DFT results

hcp Cu (space group P6₃/mmc), (0001)-oriented surface, slab thickness = 8.3 Å
functional: DFT (LDA)
work function: 5.2 eV
measured: Cu (phase not stated): work function = 4.65 eV (clean surface in vacuum)

Ni₃Pd (space group Pmmm), (110)-oriented surface, slab thickness = 6.2 Å
functional: DFT-PBEsol
work function: 5.2 eV

CoGePtSi (space group Pmc2₁), (010)-oriented surface, slab thickness = 6.0 Å
functional: DFT (LDA)
work function: 4.9 eV

C (space group R3̄m), 2D form, layer count 3
functional: DFT (r2SCAN)
remark: doubtful
work function: 4.3 eV
measured: C (graphene, P63/mmc): work function = 4.31 eV (monolayer, film, 300 K, scanning Kelvin probe microscopy with gold-calibrated tip)

ScSn₃ (space group P6₃/mmc), (0001)-oriented surface, slab thickness = 11.3 Å
functional: r2SCAN+SOC
work function: 3.9 eV

CoFe (space group P6̄m2), (112̄0)-oriented surface, slab thickness = 8.6 Å
functional: DFT-PBE
remark: doubtful
work function: 4.5 eV

FePd (space group R3̄m), (112̄0)-oriented surface, slab thickness = 4.1 Å
functional: DFT-PBE
work function: 4.5 eV

NaZnSb (space group P4/nmm), (100) surface, 11.0 Å film
functional: DFT-PBEsol
work function: 3.6 eV

Ru, thin (0001)-oriented layer, ≈9 Å thick, Ru → Pd substitution at the outermost Ru sites
functional: DFT-PBEsol
work function: 5.2 eV

Ti3S4 (space group P63/m), (0001) surface, 8.4 Å film
functional: DFT-PBE
work function: 4.5 eV

beta-MoSi2 (space group P6222), (0001) surface, 6.6 Å film
functional: DFT-PBE
work function: 4.2 eV
measured: MoSi2 (I4/mmm): work function = 4.5 eV (approximate mid-value of reported values)

Ac₃La, thin (111)-oriented layer, ≈9 Å thick, Ac → Ag substitution at the outermost Ac sites
functional: r2SCAN+SOC
work function: 3.0 eV